Calculated properties

crystal & symmetry & system & method & result & observed \\
\hline
tungsten dioxide & R3m & - & PBE+D3(BJ) & theoretical VBM–CBM gap 1.05 eV & - \\
ordered Sn$_{0.25}$Si$_{0.25}$Ge$_{0.5}$O$_2$ & C2 & - & DFT (PBEsol) & orientationally averaged electronic relative permittivity ε$_r$,∞ 2.966; mean long-wavelength refractive index 1.722 & - \\
TaSi$_4$C$_5$ & R3m & neutral V$_{\mathrm{C}}$ (site 2 of 5), calculated in a cell of 40 atoms & DFT (PBEsol) & density of states within about 0.4 eV of the Fermi energy 0.185 states/eV per atom & - \\
gold (001) & I4/mmm & slab thickness = 8.6 Å & DFT (PBE) & theoretical VBM–CBM gap 0.00 eV & bulk Au (Fm-3m): band gap 0 eV (a metal, no gap) \\
wurtzite aluminum phosphide & - & - & hybrid DFT (HSE06) & theoretical VBM–CBM gap 2.68 eV & AlP (F-43m): band gap 2.45 eV (300 K, indirect absorption edge) \\
wurtzite silicon carbide (10-10) & - & 10.7 Å thick hydrogen-passivated film & rev-vdW-DF2 & E$_{vac}$ − E$_{VBM}$ 5.13 eV & - \\
TaNbB2 & Amm2 & (010) surface, 8.2 Å film & DFT (PBEsol) & work function Φ 4.18 eV & - \\
Hf$_3$VSi$_4$Ge$_4$ & C222 & - & DFT (PBEsol) & formation energy from the elements -0.50 eV/atom & - \\
Ga$_3$Sn & Cm & - & DFT (PBE) & atomic volume 23.1 Å³ per atom & - \\
AlB2-type yttrium diboride (11-20) & - & slab thickness = 8.2 Å & optB88-vdW & work function Φ 3.23 eV & - \\
ordered W$_{0.75}$Mo$_{0.25}$Si$_2$ & Cmmm & - & DFT (r2SCAN) & density of states within about 0.4 eV of the Fermi energy 0.098 states/eV per atom & - \\
hexagonal diamond tin & - & As$_{\mathrm{Sn}}$, with 2.78% arsenic & DFT-LDA & cell parameter a 4.549 Å; lattice parameter c 7.461 Å; doped-site bond distance d$_{avg}$, averaged over the 4 nearest neighbours 2.712 Å; relative change in volume per atom -0.912 % & - \\